Compound	Symmetry	System	Method	Computed minimum vertical band gap [eV]	experiment
cubic HfNiGe (hafnium nickel germanide)	F$\bar{4}$3m, no. 216	-	DFT (PBE)	1.276	-
rock-salt CaS	Fm-3m	-	DFT (PBEsol)	3.034	smallest direct gap = 5.3 eV
cubic Cs-Au compound CsAu	Pm$\bar{3}$m, no. 221	biaxially strained by +2.4% in the (110) plane, cell otherwise fixed	DFT (PBEsol)	1.401	-
alpha-GeTe	R3m, no. 160	at 0.5 GPa	DFT (PBE)	0.707	-
wurtzite GeC	P63mc	-	HSE06 hybrid DFT	3.961	-
cubic CaBr$_{2}$ (calcium bromide)	Fm$\bar{3}$m, no. 225	-	r2SCANh	5.014	-
C	Fd-3m	at 8 GPa	GLLB-SC	7.098	C (diamond, Fd-3m) at ambient pressure: smallest direct gap = 7.3 eV
rock salt SrS	Fm$\bar{3}$m, no. 225	-	HSE06 hybrid DFT	3.927	smallest direct gap = 4.83 eV (NaCl type, single crystal, 2 K, direct gap at X point)
NaNbS2	P63/mmc	-1.5% uniaxial strain along [0001], other dimensions held	PBE0@PBE	2.662	-
tetragonal Ca$_{2}$ZnP$_{2}$ (calcium zinc phosphide)	I4/mmm, no. 139	-	TASK	2.175	-
3C-SiC	F-43m	-3.6% biaxial strain in the (001) plane, other dimensions held	GW (G₀W₀@PBE)	5.689	unstrained SiC (3C, F-43m): smallest direct gap = 6.0 eV (298 K)
rhombohedral BaCO$_{3}$	R3m, no. 160	+4.5% [0001] uniaxial strain	GW (G₀W₀@PBE)	6.964	-
trigonal CsAu$_{3}$Te$_{2}$ (cesium gold telluride)	P$\bar{3}$m1, no. 164	fixed CsAu$_{3}$Se$_{2}$ cell	PBE0	2.829	-
cubic Li$_{2}$S	-	sheared by +3% between the [110] and [001] axes	HSE06 hybrid DFT	5.386	-
rock-salt LiBr	Fm-3m	-	GLLB-SC	8.516	band gap = 7.6 eV
zinc-blende BP	F-43m	+0.5% uniaxial strain along [111]	DFT (PBE)	3.340	BP (F-43m): smallest direct gap = 4.25 eV (film, photo- and electroreflectance)
tetragonal AlB$_{2}$N$_{3}$	I$\bar{4}$m2, no. 119	+0.8% equibiaxial strain in (001)	PBE0@PBE	5.604	-
trigonal Al$_{2}$BP$_{3}$	P3m1, no. 156	-1.6% equibiaxial strain in (0001)	HSE06 hybrid DFT	2.223	-
rock salt MgSe	Fm$\bar{3}$m, no. 225	-	revPBE	2.379	MgSe (zinc blende, F-43m): band gap = 4.05 eV (300 K)
c-BN	-	+0.5% equibiaxial strain in (001)	PBE0	11.18	BN (hexagonal layered, P63/mmc): smallest direct gap = 6.36 eV (film, 300 K, photocurrent excitation spectroscopy)
1T-SnS$_{2}$	-	+1.6% equibiaxial strain in (0001)	PBE+D3(BJ)	1.283	unstrained SnS2 (CdI2 type (C6), P-3m1): smallest direct gap = 2.88 eV (direct transition, optical absorption)
rhombohedral TiSiC$_{2}$	R3m, no. 160	+1% equibiaxial strain in (0001)	PBE0	2.954	-
trigonal Al$_{2}$InN$_{3}$ (aluminum indium nitride)	P$\bar{3}$m1, no. 164	fixed Sc$_{2}$InN$_{3}$ cell	DFT (PBE)	0.934	-
cubic BeTe (beryllium telluride)	F$\bar{4}$3m, no. 216	-	HSE06@PBE	4.438	smallest direct gap = 4.1 eV (298 K)